Simulation summary

TiNbNi2Zn2 in No. 164, [1-100] axis strained uniaxially by +1% by HSE06 hybrid DFT => density of electronic states g(E) within roughly 0.2 eV on either side of the Fermi level 0.360 states/eV per atom, ΔE vs. the undeformed cell 0.870 meV per atom, uniaxial tensile stress (negative in compression) 2.087 GPa
Ta5V in No. 65 by DFT (PBEsol) => density of electronic states g(E) within roughly 0.2 eV on either side of the Fermi level 1.436 states/eV per atom, G_VRH 61.98 GPa, Young's modulus E in the Hill approximation 168.9 GPa, VRH Poisson's ratio 0.362, polycrystalline longitudinal elastic wave velocity v_l 4.292 km s⁻¹, shear sound speed (polycrystalline) 1.993 km s⁻¹
CoPb2 in No. 140 by DFT (PBEsol) => density of electronic states g(E) within roughly 0.2 eV on either side of the Fermi level 0.766 states/eV per atom, G_VRH 36.66 GPa, Young's modulus E in the Hill approximation 96.72 GPa, elastic stiffness coefficient c11 160.4 GPa, elastic stiffness coefficient c12 50.97 GPa, elastic stiffness coefficient c13 57.97 GPa
ZnZr3 in No. 63, in the MgZr3 lattice by GAM => density of electronic states g(E) within roughly 0.2 eV on either side of the Fermi level 1.482 states/eV per atom
W3RuN4 in No. 156 by AM05 => density of electronic states g(E) within roughly 0.2 eV on either side of the Fermi level 0.627 states/eV per atom
D1a WNi4, [100] axis strained uniaxially by -2% by DFT (PBEsol) => density of electronic states g(E) within roughly 0.2 eV on either side of the Fermi level 0.938 states/eV per atom, ΔE vs. the undeformed cell 2.846 meV per atom, uniaxial tensile stress (negative in compression) -3.879 GPa
Ti4MoIr3 in No. 123 by HSE12s => density of electronic states g(E) within roughly 0.2 eV on either side of the Fermi level 0.663 states/eV per atom
Sc2PtAg in No. 123 by vdW-DF-cx (remark: doubtful) => density of electronic states g(E) within roughly 0.2 eV on either side of the Fermi level 0.730 states/eV per atom
Y2ScZn in No. 99 by DFT-LDA => density of electronic states g(E) within roughly 0.2 eV on either side of the Fermi level 1.195 states/eV per atom, ⟨v_F⟩ 2.270 10⁵ m/s
Ti2W2CN in I-4m2 by TPSS => density of electronic states g(E) within roughly 0.2 eV on either side of the Fermi level 0.724 states/eV per atom
Ta2W2CN3 in Pm by DFT (PBEsol) => density of electronic states g(E) within roughly 0.2 eV on either side of the Fermi level 0.248 states/eV per atom, G_VRH 249.6 GPa, Young's modulus E in the Hill approximation 614.8 GPa, VRH Poisson's ratio 0.231, polycrystalline longitudinal elastic wave velocity v_l 6.761 km s⁻¹, shear sound speed (polycrystalline) 3.997 km s⁻¹
Ag3Cu in P4/mmm by r2SCAN meta-GGA => density of electronic states g(E) within roughly 0.2 eV on either side of the Fermi level 0.268 states/eV per atom, G_VRH 32.98 GPa, Young's modulus E in the Hill approximation 90.20 GPa, elastic stiffness coefficient c11 167.8 GPa, elastic stiffness coefficient c12 71.86 GPa, elastic stiffness coefficient c13 103.2 GPa
Ge2In2Te5 in No. 164 by HSE06 hybrid DFT => density of electronic states g(E) within roughly 0.2 eV on either side of the Fermi level 0.194 states/eV per atom
Mg2Cd in No. 15 by HISS => density of electronic states g(E) within roughly 0.2 eV on either side of the Fermi level 0.260 states/eV per atom
Ca2Rh3Pd in No. 166, in the Ca2Rh3Ni lattice by DFT (PBEsol) => density of electronic states g(E) within roughly 0.2 eV on either side of the Fermi level 0.740 states/eV per atom
CaCu2Ge2 in No. 139 by LAK => density of electronic states g(E) within roughly 0.2 eV on either side of the Fermi level 0.307 states/eV per atom
LaCu2Al3 in No. 191 by optB86b-vdW+U+SOC => density of electronic states g(E) within roughly 0.2 eV on either side of the Fermi level 0.313 states/eV per atom
TaNi6Sn in No. 123 by HISS+SOC => density of electronic states g(E) within roughly 0.2 eV on either side of the Fermi level 0.389 states/eV per atom
B2 MnPd in Pm-3m, -2.4% biaxial strain in the (001) plane by TM (remark: not the ground state) => density of electronic states g(E) within roughly 0.2 eV on either side of the Fermi level 0.454 states/eV per atom, ⟨v_F⟩ 5.363 10⁵ m/s, spin polarisation of the electronic states near the Fermi level -43.15 %, largest local spin magnetic moment μ_spin 3.964 μB, direction-averaged in-plane stress σ_ip (positive for tension) 1.567 GPa [experimental value: unstrained MnPd (P4/mmm): ordered moment = 4.4 μB (for Mn, neutron diffraction)]
HfNb3N4 in No. 47, in the HfZr3N4 lattice by DFT-LDA => density of electronic states g(E) within roughly 0.2 eV on either side of the Fermi level 0.498 states/eV per atom
Cu2Sb-type MnAlGe, under 20 GPa by r2SCAN+rVV10 => density of electronic states g(E) within roughly 0.2 eV on either side of the Fermi level 0.267 states/eV per atom, spin polarisation of the electronic states near the Fermi level 28.30 %, largest local spin magnetic moment μ_spin 2.249 μB [experimental value: MnAlGe (P4/nmm) at ambient pressure: ordered moment = 1.4 μB (powder, for Mn, neutron diffraction)]
Nb4Ni in No. 69 by r2SCAN+rVV10 => density of electronic states g(E) within roughly 0.2 eV on either side of the Fermi level 0.968 states/eV per atom
WTi3C4 in No. 187 by BEEF-vdW => density of electronic states g(E) within roughly 0.2 eV on either side of the Fermi level 0.926 states/eV per atom
famatinite Cu3SbS4, [100] axis strained uniaxially by +1% by r2SCAN+D3(BJ)+SOC => density of electronic states g(E) within roughly 0.2 eV on either side of the Fermi level 0.134 states/eV per atom, ΔE vs. the undeformed cell 0.301 meV per atom, uniaxial tensile stress (negative in compression) 0.516 GPa